Simulation summary

compound; symmetry; theory; result; lab value
monoclinic Ag2HgSiSe2S2; C2, no. 5; DFT (r2SCAN); energy of formation -0.37 eV/atom; -
rocksalt HfC; Fm-3m, no. 225; the RPA on formation and cohesion (on r2SCAN's orbitals); "formation energy by the RPA -1.04 eV per atom; cohesive energy by the RPA 7.77 eV per atom"; formation enthalpy = -208 kJ/mol, or -1.078 eV/atom (298 K), cohesive energy = 1510 kJ/mol (B1)